Calculated properties

In₂Al₅As₅Sb₂ (#160), (0001) in-plane biaxial strain of +2% by GGA-PBE → cell parameter a 4.332 Å, lattice parameter c 72.01 Å, crystal density 4.184 g/cm³, mean NN distance 2.536 Å, minimum distance from Sb to its nearest neighbors 2.670 Å, first-shell Sb bond distance (max.) 2.854 Å
Fe₂Pt₃PdNi₂ (#25), uniaxial strain ∥ [001]: -0.8% by GGA-PBEsol → cell parameter a 3.737 Å, unit-cell parameter b 3.790 Å, lattice parameter c 7.390 Å, crystal density 14.61 g/cm³, mean NN distance 2.584 Å, minimum distance from Pd to its nearest neighbors 2.599 Å
MgV2O4 (I41/amd), -0.5% biaxial strain in the (001) plane by GGA-PBEsol → cell parameter a 5.818 Å, lattice parameter c 8.488 Å, crystal density 4.396 g/cm³, mean NN distance 1.953 Å, minimum distance from V to its nearest neighbors 1.992 Å, first-shell V bond distance (max.) 2.026 Å [lab value: unstrained MgV2O4 (magnesiocoulsonite, spinel, Fd-3m): density 4.31 g/cm³ (natural mineral)]
BaSrHf₂O₆ (#123) by GGA-PBE → cell parameter a 4.185 Å, lattice parameter c 8.369 Å, crystal density 7.681 g/cm³, mean NN distance 2.257 Å, minimum distance from O to its nearest neighbors 2.066 Å, first-shell O bond distance (max.) 2.119 Å
VW (#141), (001) in-plane biaxial strain of -3% by GGA-PBEsol → cell parameter a 5.951 Å, lattice parameter c 6.310 Å, crystal density 13.96 g/cm³, mean NN distance 2.630 Å, minimum distance from W to its nearest neighbors 2.630 Å, first-shell W bond distance (max.) 2.630 Å
ScBN₂ (#12), (001) in-plane biaxial strain of -1.2% by GGA-PBE → cell parameter a 11.07 Å, unit-cell parameter b 2.670 Å, lattice parameter c 5.578 Å, crystal density 3.741 g/cm³, mean NN distance 1.642 Å, minimum distance from N to its nearest neighbors 1.418 Å
TiVSi₄ (#38) by GGA-PBEsol → cell parameter a 3.552 Å, unit-cell parameter b 3.454 Å, lattice parameter c 13.01 Å, crystal density 4.392 g/cm³, mean NN distance 2.468 Å, minimum distance from Ti to its nearest neighbors 2.542 Å
La₃YO₆ (#156) by GGA-PBEsol → cell parameter a 3.844 Å, lattice parameter c 11.94 Å, crystal density 6.538 g/cm³, mean NN distance 2.358 Å
Si₇C (#156), uniaxial strain ∥ [112̄0]: -1.6% by GGA-PBE → cell parameter a 3.678 Å, lattice parameter c 12.24 Å, crystal density 2.443 g/cm³, mean NN distance 2.182 Å, minimum distance from C to its nearest neighbors 1.918 Å, first-shell C bond distance (max.) 1.918 Å
CaMnO₃ (#62) by r²SCAN (remark: not the ground state) → cell parameter a 5.292 Å, unit-cell parameter b 7.446 Å, lattice parameter c 5.256 Å, crystal density 4.586 g/cm³, mean NN distance 1.985 Å [lab value: a = 7.465 Å (perovskite, pseudocubic doubled cell, 90% of Mn is Mn4+, on the paper's own axes)]
SnGeSe₄ (#164) by rev-vdW-DF2 → cell parameter a 3.758 Å, lattice parameter c 11.99 Å, crystal density 5.745 g/cm³, mean NN distance 2.674 Å
Au₃Cu₅Sb₈ (#164), (0001) in-plane biaxial strain of -1% by r²SCAN → cell parameter a 4.236 Å, lattice parameter c 21.30 Å, crystal density 9.445 g/cm³, mean NN distance 2.685 Å, minimum distance from Au to its nearest neighbors 2.707 Å, first-shell Au bond distance (max.) 2.868 Å
W₄Se₅Te₃ (#8), (100) in-plane biaxial strain of +2.4% by PBE+D3(BJ) → cell parameter a 26.87 Å, unit-cell parameter b 3.442 Å, lattice parameter c 5.940 Å, crystal density 9.338 g/cm³, mean NN distance 2.596 Å, minimum distance from W to its nearest neighbors 2.547 Å
CdAl₂O₄ (#82), 4 GPa by GGA-PBEsol → cell parameter a 4.779 Å, lattice parameter c 7.887 Å, crystal density 4.247 g/cm³, mean NN distance 1.819 Å, O-site bond length averaged over the 3 nearest neighbours 1.902 Å
InGaSeTe (#187), 1 GPa by PBE+D3(BJ) → cell parameter a 4.023 Å, lattice parameter c 16.32 Å, crystal density 5.681 g/cm³, mean NN distance 2.632 Å, minimum distance from Te to its nearest neighbors 2.784 Å, first-shell Te bond distance (max.) 2.784 Å
PF₄I (#129) by PBE+D3(BJ) → cell parameter a 6.568 Å, lattice parameter c 5.672 Å, crystal density 3.175 g/cm³, mean NN distance 1.832 Å
ZrCl₄ (#13) by PBE+D3(BJ) → cell parameter a 6.325 Å, unit-cell parameter b 7.407 Å, lattice parameter c 6.208 Å, crystal density 2.808 g/cm³, mean NN distance 2.395 Å, ∠(a, c) of the conventional cell 108.7 ° [lab value: a = 6.361, b = 7.407, c = 6.256 Å (X-ray diffraction, on the paper's own axes), density 2.8 g/cm³ (monoclinic)]
WMo2ReS8 (P3m1), +1% biaxial strain in the (0001) plane by PBE+D3(BJ) → cell parameter a 3.180 Å, lattice parameter c 23.91 Å, crystal density 6.491 g/cm³, mean NN distance 2.404 Å, minimum distance from Re to its nearest neighbors 2.388 Å, first-shell Re bond distance (max.) 2.391 Å
ZrHf2TiO8 (C222) by GGA-PBE → cell parameter a 5.597 Å, unit-cell parameter b 10.44 Å, lattice parameter c 5.605 Å, crystal density 6.328 g/cm³, mean NN distance 2.018 Å
BaO₂ (#62), 1.5 GPa by r²SCAN → cell parameter a 8.534 Å, unit-cell parameter b 5.336 Å, lattice parameter c 4.297 Å, crystal density 5.747 g/cm³, mean NN distance 1.808 Å, minimum distance from O to its nearest neighbors 1.465 Å [lab value: BaO2 (tetragonal, I4/mmm) at ambient pressure: density 5.43 g/cm³]
LuScTa₂O₈ (#3), uniaxial strain ∥ [001]: -3% by GGA-PBEsol → cell parameter a 4.954 Å, unit-cell parameter b 5.707 Å, lattice parameter c 4.992 Å, crystal density 8.355 g/cm³, mean NN distance 1.954 Å, minimum distance from O to its nearest neighbors 1.891 Å
Cs₂ClBr (#99) by GGA-PBE → cell parameter a 4.291 Å, lattice parameter c 25.79 Å, crystal density 3.997 g/cm³, mean NN distance 3.705 Å
Cr₃WMo₂N₆ (#8), uniaxial strain ∥ [010]: -1% by GGA-PBEsol → cell parameter a 11.82 Å, unit-cell parameter b 2.735 Å, lattice parameter c 7.253 Å, crystal density 9.575 g/cm³, mean NN distance 2.039 Å, minimum distance from Mo to its nearest neighbors 2.041 Å
CrVSe₄ (#74), 2 GPa by GGA-PBE → cell parameter a 6.753 Å, unit-cell parameter b 7.240 Å, lattice parameter c 9.712 Å, crystal density 5.859 g/cm³, mean NN distance 2.484 Å